Computed values

CuPt4Fe3 in P4/mmm
functional: r2SCAN meta-GGA
average volume per atom: 13.8 Å^3/atom

CuZr2Si in P21/m
functional: r2SCAN meta-GGA
average volume per atom: 17.8 Å^3/atom

Cd4BaGe3 in P4/mmm
functional: r2SCAN meta-GGA
average volume per atom: 24.4 Å^3/atom

Sr3CaO4 in Pm-3m
functional: r2SCAN meta-GGA
average volume per atom: 16.4 Å^3/atom

BaSiP2O8 in C2/m
functional: r2SCAN meta-GGA
average volume per atom: 12.5 Å^3/atom

Pt4Lu5 in Pnma
functional: r2SCAN meta-GGA
average volume per atom: 21.5 Å^3/atom

SiAsSe in C2/m
functional: r²SCAN+rVV10
average volume per atom: 24.3 Å^3/atom

Ni2KS2 in I4/mmm
functional: r2SCAN meta-GGA
average volume per atom: 18.0 Å^3/atom
measured: volume = 18.44 Å³/atom (diffraction)